Calculated properties

HISS gives Sc2Te in I4/mmm (+1.5% biaxial strain in the (001) plane) a calculated energy band gap of 0.00 eV.
HISS gives SrCuIn in C2/m a calculated energy band gap of 0.00 eV.
DFT (r2SCAN) gives Cd₂MgZn₃Te₆ in P1 a calculated energy band gap of 1.64 eV.
LC-ωPBE gives CuAgCdGeS₃Se in P1 a calculated energy band gap of 6.34 eV.
HSE12s+SOC gives Ti₂ZrVGe₂ in P4̄m2 a calculated energy band gap of 0.00 eV.
Experimentally, unstrained NaCl (NaCl structure, Fm-3m) has a band gap of 8.5 eV (approximate value). GW (G₀W₀@LDA) predicts that halite (NaCl) (+2.4% equibiaxial strain in (110)) has a calculated energy band gap of 7.89 eV.
hybrid DFT (HSE06) predicts that ordered Ba₀.₅Sr₀.₂₅Ca₀.₂₅O in P2/m has a calculated energy band gap of 3.78 eV.
DFT (r2SCAN) gives Mo₂Au in Fmmm a calculated energy band gap of 0.00 eV.
WC gives In₃Ga₂AlP₆ in C222 (in the In₃Ga₂AlAs₆ lattice) a calculated energy band gap of 0.49 eV.
DFT (r2SCAN) gives MgSc₂HfO₆ in R3̄ a calculated energy band gap of 5.21 eV.
Experimentally, Si0.5Ge0.5 (alloy, amorphous) has an optical gap of 1.43 eV (film, hydrogenated a-Si,Ge:H, about 50 at.% Ge, magnetron sputtered, Tauc plot). DFT (r2SCAN) predicts that ordered Si₀.₅Ge₀.₅ in P6̄m2 (+1% equibiaxial strain in (0001)) has a calculated energy band gap of 0.61 eV.
In experiments on GaSe (P63mc), the band gap is 3.0 eV (film, 2 layers, 77 K, scanning tunnelling spectroscopy). rVV10 gives delta-GaSe a calculated energy band gap of 0.34 eV.
In the lab, Cd2ZnSe3 (alloy, P63mc) at ambient pressure shows a band gap of 1.99 eV (295 K, photoluminescence). DFT (r2SCAN) predicts that Cd2ZnSe3 in I-4m2 (at 3 GPa) has a calculated energy band gap of 1.31 eV.
When RuSb2 (Pnnm) is measured, the band gap is 0.33 eV (electrical transport). DFT (r2SCAN) predicts that marcasite-type RuSb2 in Pnnm has a calculated energy band gap of 0.15 eV.
HISS predicts that RbK2InCl4 in P2/m (+0.75% biaxial strain in the (001) plane) has a calculated energy band gap of 4.59 eV.
rMGGAC gives WTeCl₄ in P1̄ a calculated energy band gap of 1.04 eV.